## Ta3Nb2VN6 in P3, +2.4% biaxial strain in the (0001) plane
MACE-MPA-0 (machine-learned potential) results
V/N: 11.3 Å³/atom

## CoNi2B3 in C2/m, no. 12, pressure: 3 GPa
DFT (r2SCAN) results
V/N: 7.7 Å³/atom

## SbPN2Cl4 in Cm, no. 8
PBE+D3(BJ) results
V/N: 24.7 Å³/atom

## Ge2Sb2SeTe4 in Cm, no. 8
r2SCAN+rVV10 results
V/N: 30.1 Å³/atom

## BaCuCoAs2 in I-4m2, no. 119
MACE-MPA-0 (machine-learned potential) results
V/N: 20.9 Å³/atom

## GaNO4 in I-4, no. 82
SevenNet-l3i5+D3(BJ) (machine-learned potential) results
V/N: 11.1 Å³/atom

## Sc2PbS4 in Pnma, no. 62, ε_biax = +2.4% in the (001) plane
DFT (PBEsol) results
V/N: 21.5 Å³/atom
observed: unstrained Sc2PbS4 (Pnma): volume 21.40 Å³/atom (diffraction)

## Co3NiCu3Zn in P-6m2, no. 187
PET-OMat-S (machine-learned potential) results
V/N: 11.5 Å³/atom

## rock-salt LaN in Fm-3m, no. 225
DFT (LDA) results
V/N: 18.0 Å³/atom
observed: volume 18.50 Å³/atom (diffraction)

## ZnTiO3 in Pm-3m, at 8 GPa
DFT (PBEsol) results
V/N: 10.5 Å³/atom

## TiVO4 in P-421m
DFT (PBEsol) results
V/N: 10.0 Å³/atom

## ordered W0.875Mo0.125 in P-4m2, no. 115, +3% [110] uniaxial strain
PET-OMat-S (machine-learned potential) results
V/N: 16.6 Å³/atom

## ordered In0.5Ga0.5S in P-6m2, no. 187
MACE-MPA-0+D3(BJ) (machine-learned potential) results
V/N: 24.1 Å³/atom

## wüstite (FeO), ε_biax = -0.5% in the (001) plane
SevenNet-0 (machine-learned potential) results
V/N: 10.6 Å³/atom
observed: unstrained FeO (Fm-3m): volume 10.12 Å³/atom (298 K, diffraction)

## GaAlNAs in Pmm2, no. 25, -2% [001] uniaxial strain
DFT (PBEsol) results
V/N: 15.9 Å³/atom

## AuAgZn2 in Fm-3m, no. 225, ε_biax = +1.6% in the (001) plane
BLYP results
V/N: 17.5 Å³/atom
observed: unstrained AuAgZn2 (Fm-3m): volume 15.60 Å³/atom (diffraction)